First-principles data

MoB6O12 (#148)
functional: HSE06
calculated energy band gap: 3.93 eV

Mo3As5Te2 (#139)
functional: HSE06
calculated energy band gap: 1.17 eV

magnesium telluride (MgTe) (#148)
functional: HSE06
calculated energy band gap: 3.31 eV
measured: MgTe (F-43m): band gap 3.6 eV

Tm3B5O12 (#53)
functional: r²SCAN
remark: 4f levels left out
calculated energy band gap: 5.97 eV

MgNbRhZn (#216)
functional: HSE06
calculated energy band gap: 0.96 eV

HoPt3 (Pm-3m)
functional: r²SCAN
remark: 4f levels left out
calculated energy band gap: 0.00 eV

lutetium tungstate (Lu2W3O12) (#230)
functional: r²SCAN
calculated energy band gap: 4.98 eV

Cs24Sn7P2Te23 (#1)
functional: HSEsol
calculated energy band gap: 1.05 eV

Cu2ZnHfS4 (#121)
functional: HSE06
calculated energy band gap: 2.39 eV

Gd2Mn2O7 (Ima2)
functional: r²SCAN
calculated energy band gap: 1.88 eV

Fr2SrF4 (#55)
functional: r2SCAN+rVV10
calculated energy band gap: 5.58 eV

EuAg23MgAl7F48 (P1)
functional: r²SCAN
calculated energy band gap: 0.00 eV